Q: What does PBE give for BaPb3Al2Nb2O12 (I4mm, tetragonal)?
A: The heat of formation is -2.31 eV atom⁻¹.

Q: What does r2SCAN give for LiZnF3 (Pnma, orthorhombic)?
A: The ρ is 4.227 g/cm³, the mean nearest-neighbour (NN) spacing is 1.940 Å, the lattice parameter along the a axis is 5.230 Å, the lattice parameter b is 7.607 Å, the unit-cell parameter c is 5.107 Å and the mean Li-site bond distance (CN = 8) is 2.324 Å.

Q: What does PET-OMAD-S+D3(BJ) (machine-learned potential) give for AlBNAs (P-6m2)?
A: The min. optical phonon freq. at Γ (imag. as negative) is -131.6 cm-1.

Task: estimate the AM05 result for YAlN2 (P4/mmm).
Answer: directionally averaged hole effective mass (harmonic mean) 0.203 m_e

Q: What does PBE give for Ta3As5 (P4/mmm, tetragonal)?
A: The DOS within ~0.2 eV of E_F is 0.723 states/eV per atom.

Q: What does PBE give for PtPdSi2 (P21/m, monoclinic) (under +0.75% shear between [010] and [001])?
A: The DOS within ~0.2 eV of E_F is 0.251 states/eV per atom, the ΔE vs. the undeformed cell is 0.218 meV atom⁻¹ and the shearing stress (τ) is 0.606 GPa.

Q: What does r2SCAN give for wolframite-type magnesium tungsten oxide ((010) biaxial strain, ε = -3%)?
A: The calculated lowest direct band-gap energy E_dir is 3.658 eV.
As measured, unstrained MgWO4 (P2/c) has a band gap of 4.95 eV (77 K, excitation threshold of thermally stimulated luminescence).

Task: estimate the PBE result for YSc2In2N5 (Imm2, orthorhombic).
Answer: longest In bond length in the first coordination shell 2.447 Å